First-principles data

According to r2SCAN meta-GGA, a substitutional Sc impurity at the Nb site in L12 NbRu$_3$ (1 out of 8) has a lattice constant a of 3.876 Å, a mean distance from the doped site to its 12 nearest neighbours of 2.778 Å and a change in volume per atom of 0.349 %.

In the lab, KNbO3 (Amm2) shows a = 3.971, b = 5.697, c = 5.72 Å (diffraction, on the paper's own axes). According to r2SCAN meta-GGA, orthorhombic perovskite potassium metaniobate has a lattice constant a of 3.968 Å, a lattice constant b of 5.714 Å and a lattice constant c of 5.739 Å.

At the r2SCAN meta-GGA level, a substitutional Ti impurity at the Sc site (site 2 of 3) in tetragonal Sc$_5$PtAu$_4$ [P4/mmm, no. 123] (1 out of 20) (remark: doubtful: the k-mesh, or the interpolation on it, may be too coarse) shows a lattice constant a of 3.356 Å and a lattice constant c of 16.80 Å.

In experiments on MnPd (P4/mmm), a = 2.877, c = 3.585 Å (diffraction). At the DFT (PBEsol) level, MnPd [P4/mmm] (remark: not the ground state) shows a lattice constant a of 2.925 Å, a density of 9.309 g/cm³, a mean distance to the nearest neighbour of 2.666 Å and a mean distance from Pd to its 12 nearest neighbours of 2.752 Å.